Task: estimate the r2SCAN result for the (100) face of Sr3SiCl2 (Immm) (12.2 Å slab).
Answer: surface energy 0.5 J/m2

Task: estimate the TM result for a neutral vacant La site (Va_La) (site 2 of 5) in La14InSn (P4/mmm) (supercell of 32 atoms).
Answer: density of states within about 0.4 eV of the Fermi level 1.447 states/eV per atom

Task: estimate the PBEsol result for the (010) surface of NaO3 (Imm2) (13.5 Å film).
Answer: work function 5.4 eV

Q: What does r2SCAN+SOC give for a neutral Ga-on-Nb antisite in Nb2Zn3Ga (R-3m) (24-atom cell, from the pure elements)?
A: The formation energy is 2.0 eV.

Task: estimate the r2SCAN result for W on the Ta site (W_Ta) (site 4 of 5) in Ta7Mo (Pmmm) (1 in every 28 substituted).
Answer: density of states within about 0.4 eV of the Fermi level 1.079 states/eV per atom

Q: What does r2SCAN give for a neutral vacant Ba site (Va_Ba) (site 1 of 2) in Ba3NiSb2O9 (P-3m1) (supercell of 30 atoms)?
A: The mean outward shift of the defect site's first shell of neighbours is 0.049 Å and the largest shift of a host atom is 0.197 Å.

Q: What does r2SCAN give for W on the Si site (W_Si) (site 1 of 5) in carborundum (P3m1) (1 in every 20 substituted) (remark: doubtful)?
A: The substitution energy is 4.7 eV.

Task: estimate the HSE06 result for the (100) face of AgCd2GaSe4 (I-42m) (6.0 Å slab).
Answer: calculated smallest direct gap 2.125 eV
Experiment gives bulk AgCd2GaSe4 (Pmn21) a band gap of 1.7 eV (293 K, optical absorption edge).